DFT results

DFT (PBEsol) predicts that ScTaRuFe in F-43m has an atomic volume of 14.8 Å³/atom.

DFT (r2SCAN) gives LaScAl₂ in P4/mmm an atomic volume of 23.3 Å³/atom.

GAM predicts that Mg2Hg2Pb3GeAs8 in C2 has an atomic volume of 31.1 Å³/atom.

MACE-MPA-0 (machine-learned potential) predicts that Cu₁₂InGaSn₂ in P6̄m2 has an atomic volume of 14.0 Å³/atom.

DFT (r2SCAN) gives Cs₄Se₂TeS₃ in P1 an atomic volume of 38.5 Å³/atom.

DFT (PBEsol) gives Mo6NiRh in Pm-3 an atomic volume of 14.5 Å³/atom.

DFT (r2SCAN) gives La₅Ir₂ in C2/c an atomic volume of 30.6 Å³/atom.

DFT (PBEsol) predicts that MgMnBi₂S₄Cl₂ in C2/m (remark: not the ground state) has an atomic volume of 21.8 Å³/atom.

PET-OMAD-S (machine-learned potential) gives Ti₂TaAl₃ in Cmmm an atomic volume of 15.9 Å³/atom.

hybrid DFT (HSE06) gives Ag₃PTe₂S₂ in Pc an atomic volume of 27.0 Å³/atom.

r2SCAN+D3(BJ) gives Zr5Ru in P4/mmm an atomic volume of 20.8 Å³/atom.

PET-OMat-S (machine-learned potential) predicts that WN in Cmcm has an atomic volume of 10.3 Å³/atom. When WN (P-6m2) is measured, the volume is 10.23 Å³/atom (diffraction).